Computed values

AgBSi [P63/mmc], under 2.5 GPa
functional: PET-OMAD-S (machine-learned potential)
volume: 13.6 Å³ per atom

InCuSnBi [P3m1]
functional: rev-vdW-DF2
volume: 26.4 Å³ per atom

H4CuO2Cl2 [C2/m]
functional: r²SCAN
remark: not the ground state; doubtful
volume: 12.3 Å³ per atom
experiment: H4CuO2Cl2 (Pmna): volume = 12.34 Å³/atom (diffraction)

Ti4SSe7 [P3m1]
functional: rev-vdW-DF2
volume: 21.5 Å³ per atom